Calculated properties

PBE+SOC run on monoclinic AlB5P6 (Cm) (remark: doubtful: the gap is so narrow that the bands may be inverted) finished: hole effective mass mh* harmonically averaged over directions = 0.395 m_0
PBE run on CsCl-type NiAl, under biaxial strain of -0.75% in the (111) plane finished: V/N = 12 Å³/atom; vs lab value: unstrained NiAl (Pm-3m): volume = 11.96 Å³/atom (diffraction)
PBE+D3(BJ) run on trigonal Cs4Au6S5 (P31m), -1.5% [11-20] uniaxial strain finished: calculated band gap Eg = 2.3 eV
PET-OMAD-S (machine-learned potential) run on TaNbN2 (P-6m2) finished: Hill shear modulus = 180.2 GPa, Young's modulus (Voigt–Reuss–Hill average) = 451.6 GPa, elastic stiffness constant C11 = 527.4 GPa, elastic stiffness constant C12 = 202.3 GPa, elastic stiffness constant C13 = 187.8 GPa, elastic stiffness constant C33 = 538.5 GPa
PBEsol run on orthorhombic TiPtSiGe (Pmn21), +3% [100] uniaxial strain (remark: doubtful: the average over energy may be far from the value at the Fermi level itself, and can even change the other way) finished: N(E) within ~0.2 eV of EF = 0.391 states/eV per atom
PBEsol run on orthorhombic CdBeF4 (Cmmm) (remark: without LO-TO splitting) finished: highest-frequency Γ mode without LO–TO splitting = 711 cm-1
PBE run on monoclinic Mg2GeSnO6 (Cc), under biaxial strain of +1% in the (100) plane finished: elastic strain energy = 0.913 meV/atom, half-trace of the in-plane stress tensor (compression negative) = 1.340 GPa
r²SCAN run on monoclinic YSc4InN6 (C2/m), under biaxial strain of +1.6% in the (001) plane finished: hole effective mass mh* harmonically averaged over directions = 0.495 m_0, elastic strain energy = 8.185 meV/atom, half-trace of the in-plane stress tensor (compression negative) = 6.833 GPa
PBEsol run on cubic ordered Sc0.25Al0.75N (P-43m) finished: ΔEf = -1.5 eV/atom
LDA run on monoclinic ordered Ta1.5Nb0.5O5 (Pm) finished: V/N = 13 Å³/atom
revPBE run on orthorhombic TiMnO4 (Cmmm) (remark: doubtful: it includes the strain energy of another functional's geometry) finished: ΔEf = -2.1 eV/atom
PET-OMat-S (machine-learned potential) run on monoclinic Cd5PbS6 (Cm) finished: V/N = 28 Å³/atom
SevenNet-l3i5 (machine-learned potential) run on rhombohedral ordered AlP0.6As0.4 (R3m) finished: elastic stiffness constant C44 = 31.89 GPa
HSE06@PBE run on monoclinic NaZn2BO3F2 (C2), under 5 GPa finished: calculated band gap Eg = 5.3 eV
Stillinger-Weber (force field) run on trigonal Zn6SeS2Te3 (P31m) finished: bulk modulus = 89 GPa
non-SCC DFTB (tight binding) run on rutile-type SiO2, +2.25% shear deformation between [001] and [110] finished: elastic strain energy = 3.329 meV/atom, shear stress σs = 6.340 GPa
PBEsol run on orthorhombic Ti2N2O (Cmc21), +1.5% [100] uniaxial strain finished: cell length a = 10.17 angstrom, lattice constant b = 5.932 angstrom, lattice parameter c = 5.394 angstrom, density = 2.854 g cm⁻³, average nearest-neighbour interatomic distance = 1.846 angstrom, smallest first-neighbour distance of oxygen = 1.817 angstrom
PBE run on rhombohedral IrRu (R-3m), keeping the IrCo lattice finished: N(E) within ~0.4 eV of EF = 0.845 states/eV per atom
TPSS run on orthorhombic Zr2NbN3 (Cmcm) (remark: doubtful: it includes the strain energy of another functional's geometry) finished: ΔEf = -1.6 eV/atom
CHGNet 0.3.0 (machine-learned potential) run on orthorhombic RuVO4 (Cmmm) (remark: doubtful: it relaxed to a cell whose proportions differ from the given one's by over 8%; without LO-TO splitting) finished: highest-frequency Γ mode without LO–TO splitting = 548 cm-1
PBEsol+U run on orthorhombic MnGeO4 (Cmmm), under biaxial strain of +1% in the (001) plane finished: net magnetization = 0.0 μB/atom
EAM (force field) run on hexagonal Fe3Pd (P-6m2) finished: Hill shear modulus = 40.57 GPa, Young's modulus (Voigt–Reuss–Hill average) = 110.0 GPa, elastic stiffness constant C11 = 194.8 GPa, elastic stiffness constant C12 = 127.1 GPa, elastic stiffness constant C13 = 73.19 GPa, elastic stiffness constant C33 = 206.7 GPa
mBJ run on monoclinic ordered Ge1.5Si1.5N4 (Pm) finished: calculated minimum direct energy gap = 4.451 eV
optB88-vdW run on MgZnO2 (P-4m2), -1.5% biaxial strain in the (001) plane finished: elastic strain energy = 1.544 meV/atom, half-trace of the in-plane stress tensor (compression negative) = -1.423 GPa
GFN1-xTB (tight binding) run on TiS2, sheet (remark: without LO-TO splitting) finished: highest-frequency Γ mode without LO–TO splitting = 307 cm-1
LDA run on TiOCl, freestanding sheet, strained +1.2% along both in-plane axes finished: E_vac − EF = 5.4 eV
PBE run on hexagonal RbPb2PBr2 (P-6m2), under biaxial strain of +1% in the (0001) plane finished: min. optical phonon freq. at Γ (imag. as negative) = 28.17 cm-1
MACE-MPA-0 (machine-learned potential) run on trigonal NbTi2O6 (P-3m1) finished: V/N = 10 Å³/atom
PBE run on monoclinic ScCu4In3O8 (C2/m) finished: conduction-band effective mass = 0.52 m_0
LAK run on trigonal LaScMn2O6 (P-3m1) (remark: doubtful: it includes the strain energy of another functional's geometry) finished: ΔEf = -3.0 eV/atom
PBEsol run on rhombohedral ZnGeN2 (R-3m) finished: conduction-band effective mass = 0.43 m_0
PBEsol run on GaP, +2% [110] uniaxial strain finished: V/N = 20 Å³/atom; vs lab value: unstrained GaP (F-43m): volume = 20.24 Å³/atom (diffraction)